First-principles data

V2H (C222), ε_biax = -0.8% in the (100) plane / DFT-r2SCAN / density of states within about 0.2 eV of the Fermi energy: 0.629 states/eV per atom / mean magnitude of the group velocity on the Fermi surface: 3.486 10⁵ m/s / elastic strain energy: 1.354 meV atom⁻¹ / average of the two in-plane principal stresses (tension taken as positive): -2.908 GPa
Co2CuAl3 (C2/m), -3.6% (001) biaxial strain, out-of-plane dimension fixed / DFT-PBE / mean NN distance: 2.425 Å / minimum first-shell distance around Al: 2.401 Å / first-shell Al bond distance (max.): 2.681 Å
HfSnO4 (P-3m1), +2% biaxial strain in the (0001) plane, other dimensions held / HSE06@PBE / calculated minimum direct band gap: 3.414 eV
orthorhombic BaTiO3, ε_biax = -2.4% in the (001) plane / DFT-PBE / calculated band gap: 2.07 eV [experiment: BaTiO3 (P4mm): band gap 3.3 eV (n-type)]
MnCoGeSi (P21) / DFT-PBEsol / largest atomic spin magnetic moment: 1.258 μB
GaAlN2 (R3m), R3m order with 50% unlike pairs / DFT-PBEsol / energy difference ΔE with respect to the R3m arrangement having 38% dissimilar-atom pairs: -0.527 meV atom⁻¹
CoCu3 (R-3m), ε_biax = -3% in the (11-20) plane / vdW-DF2 / volume per atom: 12.3 Å³ per atom
ordered Hf1.5Zr0.5N (Amm2), ε_biax = +1.5% in the (100) plane / SCAN / density of states within about 0.2 eV of the Fermi energy: 0.421 states/eV per atom
SnPbO3 (Amm2), -3.6% (001) biaxial strain, out-of-plane dimension fixed / GLLB-SC / calculated band gap: 4.09 eV [experiment: unstrained SnPbO3 (Fd-3m): band gap 2.8 eV (powder, UV-vis diffuse reflectance)]
ω-Ta / SCAN / volume per atom: 17.9 Å³ per atom [experiment: Ta (P-421m): volume 18.44 Å³/atom (295 K, diffraction)]
1T-RhTe2 (P-3m1) / MACE-MPA-0 (machine-learned potential) / lowest zone-center optical phonon frequency (negative if imaginary): 109.3 cm-1
ordered Cd0.5Zn0.5Te (P-4m2) / HSE06@PBE / calculated band gap: 1.58 eV
ordered TiSe1.5S0.5, 2D form, +1.5% in-plane biaxial strain / DFT-PBE / elastic strain energy: 4.595 meV atom⁻¹ / average in-plane stress (tensile positive): 1.433 N/m
Ga2AlAs3 (P3m1) / PBE+D3(BJ) / calculated band gap: 0.81 eV
Mo3P (I-42m), ε_biax = +1% in the (001) plane / DFT-PBE / length of lattice vector a: 9.932 Å / c: 4.802 Å / ρ_calc: 8.942 g cm⁻³ / mean NN distance: 2.480 Å / minimum first-shell distance around Mo: 2.456 Å / first-shell Mo bond distance (max.): 3.225 Å [experiment: unstrained Mo3P (tetragonal, I-42m): density 9.07 g/cm³; unstrained Mo3P (α-V3S type, I-42m): a = 9.794, c = 4.827 Å]
CdFe2Al2O7 (C2/c) / PBE+U / magnetic moment: 0.00 μB/atom
Sc2Ge2Te5 (P-3m1) / DFT (LDA) / calculated minimum direct band gap: 0.652 eV
Zn3Cd4SeTe6 (Cm) / PBE+D3 / calculated band gap: 0.84 eV
MoNiSi4 (R-3m) / MACE-MPA-0 (machine-learned potential) (remark: doubtful: it relaxed to a cell whose proportions differ from the given one's by over 8%) / heat of formation: -0.17 eV atom⁻¹
PbSn3O4, 2D form, +1.2% uniaxial strain along the shortest lattice vector / DFT-PBEsol (remark: doubtful) / conduction band minimum below the vacuum level: 2.17 eV
ordered Cu3Sn0.5Ge0.5 (Pmm2), uniaxially strained by +2% along [001] / SevenNet-0 (machine-learned potential) / volume per atom: 13.7 Å³ per atom
ordered Si0.5Sn0.5 (P63mc), 2 GPa / DFT-PBEsol / calculated band gap: 0.20 eV
orthorhombic MgGeN2 (Pna21), -2.25% biaxial strain in the (001) plane / DFT-PBE / hole eff. mass (directional harmonic avg.): 0.639 m₀ / elastic strain energy: 13.34 meV atom⁻¹ / average of the two in-plane principal stresses (tension taken as positive): -7.995 GPa
3C-BaRuO3 / MACE-MPA-0 (machine-learned potential) / volume per atom: 13.4 Å³ per atom [experiment: BaRuO3 (R-3m): volume 13.78 Å³/atom (diffraction)]
Li4MnNi3O8 (R-3m) / DFT-r2SCAN / largest atomic spin magnetic moment: 2.860 μB
FeBr2, 2D form / DFT-HSE06 / largest atomic spin magnetic moment: 3.620 μB
MoSSe (P3m1) / GFN1-xTB (tight binding) (remark: doubtful: it relaxed to a cell whose proportions differ from the given one's by over 8%) / volume per atom: 19.0 Å³ per atom
PtCoGeSi (Pmc21) / revPBE / density of states within about 0.2 eV of the Fermi energy: 0.255 states/eV per atom
Pd3Ni3Mn2N2 (P4mm), uniaxially strained by +0.8% along [001] / SevenNet-l3i5 (machine-learned potential) / volume per atom: 12.5 Å³ per atom
ordered Mo0.75W0.25Si2 (Immm), ε_biax = +1.5% in the (010) plane / revTPSS / density of states within about 0.4 eV of the Fermi energy: 0.110 states/eV per atom
Co5Ag2Cu (P3m1) / MACE-MPA-0 (machine-learned potential) / heat of formation: 0.25 eV atom⁻¹
Sc3Al2BN6 (P3m1) / AM05 / electron effective mass: 0.73 m₀